We ran PBE on Cu2CrSe4 (space group I-42m) and found that its ρ is 4.80 g/cm3, its E_hull (compound itself excluded from the hull) is 24 meV/atom and its cohesive energy (E_coh) is 3.38 eV per atom.
We ran the Hubbard-I limit (on PBEsol, with multiplets scaled to measurement) on B-type Nd2O3 (space group C2/m) and found that its valence state of the f-block ion (Hubbard-I limit) is 3 and its VB → f electron transfer energy in the Hubbard-I limit is 5.4 eV.
When the lanthanum copper cobalt oxide La2CuCoO6 (space group R-3, no. 148) is calculated with r²SCAN+rVV10, the ρ is 7.32 g/cm3, the E_hull (compound itself excluded from the hull) is -8 meV/atom and the cohesive energy (E_coh) is 5.96 eV per atom.
When V3CN (space group C2/m, no. 12) (ion: N, by: vacancy, directions: 1) is calculated with a learned potential (on structures that it relaxed and DFT didn't), the N vacancy migration barrier from a machine-learned potential is 3.01 eV.
We ran PBE on the yttrium selenide Y3Se4 (space group I-43d, no. 220) and found that its formation energy is -1.80 eV per atom.
We ran r2SCAN on LaPt2Al intermetallic (space group Cmcm, no. 63) and found that its formation energy is -1.23 eV per atom.
We ran r2SCAN on the vanadium iridium silicide V5IrSi2 (space group P-4m2, no. 115) and found that its cell volume per atom is 12.8 A^3/atom.
We ran r2SCAN on the cobalt phosphide Co9P (space group Cmcm, no. 63) and found that its cell volume per atom is 10.8 A^3/atom.
We ran r2SCAN on Hf6Pd7Al16 intermetallic (space group Fm-3m, no. 225) and found that its calculated band gap E_g is 0.00 eV.
We ran r²SCAN+rVV10 on Ti2Be2CN2 (space group R-3m, no. 166) and found that its ρ is 4.37 g/cm3, its cohesive energy (E_coh) is 6.26 eV per atom and its electronic DOS g(E_F) is 0.248 per eV per atom.
When Na4LiF5 (space group Immm) is calculated with HSE06, the calculated minimum direct band gap is 8.87 eV.
When Mn2Fe6O11 (space group P1) is calculated with r2SCAN (remark: the magnetic order is undecided), the largest site-resolved magnetic moment is 3.72 Bohr magnetons, the magnetization is 0.02 T, the absolute spin polarisation at the Fermi level is 4 % and the E(lowest non-FM order) − E(FM) is -170 meV per magnetic atom.
We ran r²SCAN+rVV10 on NbVI6 (space group P-31m) and found that its cell volume per atom is 35.8 A^3/atom.
When SrCuBi intermetallic (space group P6_3/mmc, no. 194) is calculated with PBE, the formation energy is -0.54 eV per atom.
When YMg2Ga intermetallic (space group Cmcm, no. 63) is calculated with r2SCAN, the magnetic moment per atom is 0.07 μ_B/atom.
When the manganese nickel beryllium phosphide Mn4Ni4Be2P (space group P4/nmm, no. 129) is calculated with r²SCAN+rVV10, the cell volume per atom is 11.2 A^3/atom.